Simulation summary

HSE06@PBE run on KHF2 (I4/mcm), +1.5% uniaxial strain along [100] finished: calculated smallest direct gap = 9.812 eV
PBE0@PBE run on trigonal ordered Ga₀.₅Al₀.₅N (P3m1) finished: calculated smallest direct gap = 4.380 eV
revPBE run on monoclinic disodium carbonate (C2/m) finished: calculated smallest direct gap = 4.592 eV
HSE06@PBE run on monoclinic Hf1 O8 Si3 (P2), -0.75% biaxial strain in the (001) plane finished: calculated smallest direct gap = 6.812 eV
PBE0@PBE run on Li2SiO3 (Cmc21), -3.6% biaxial strain in the (001) plane finished: calculated smallest direct gap = 8.473 eV
HSE06@PBE run on rhombohedral Al2 Ga1 Lu1 O6 (R3) finished: calculated smallest direct gap = 5.606 eV
GLLB-SC run on cubic barium titanium oxide, +0.5% uniaxial strain along [110] finished: calculated smallest direct gap = 3.769 eV; vs observed: unstrained BaTiO3 (Pm-3m): band gap 3.41 eV (thermal gap from high-temperature equilibrium conductivity (above 600 C), conductivity minimum vs PO2)
HSE06@PBE run on beta-LAH, -1% uniaxial strain along [001] finished: calculated smallest direct gap = 4.905 eV
HSE06 hybrid DFT run on GeSb2Se4, sheet finished: calculated smallest direct gap = 0.641 eV
HSE06 hybrid DFT run on trigonal Au1 Cl6 Cs2 Sc1 (P3̄m1) finished: calculated smallest direct gap = 3.658 eV
GLLB-SC run on NaOH (P21/m) finished: calculated smallest direct gap = 7.403 eV
LDA (VWN) run on sodium aluminum iodide, 2D sheet finished: calculated smallest direct gap = 1.801 eV
PBE0 run on orthorhombic Nb1 O6 Pb2 Sc1 (Amm2), +2% biaxial strain in the (001) plane finished: calculated smallest direct gap = 4.465 eV; vs observed: unstrained Nb1 O6 Pb2 Sc1 (alloy, Pm-3m): band gap 3.2 eV (optical absorption edge)
r2SCAN meta-GGA run on trigonal Cu2 In1 O4 Sc1 (P3̄m1), +1.5% biaxial strain in the (0001) plane finished: calculated smallest direct gap = 1.476 eV
HSE06 hybrid DFT run on tetragonal ordered Zr₀.₅Ti₀.₅O₂ (P4̄m2) finished: calculated smallest direct gap = 3.876 eV; vs observed: Zr0.5Ti0.5O2 (alloy, Pbcn): band gap 3.65 eV (diffuse reflectance at room temperature)
HSE06 hybrid DFT run on manganese metagermanate ilmenite finished: calculated smallest direct gap = 3.647 eV, largest spin moment on one atom = 4.556 μB; vs observed: ordered moment 4.6 μB (for Mn, 4.2 K, time-of-flight neutron powder diffraction)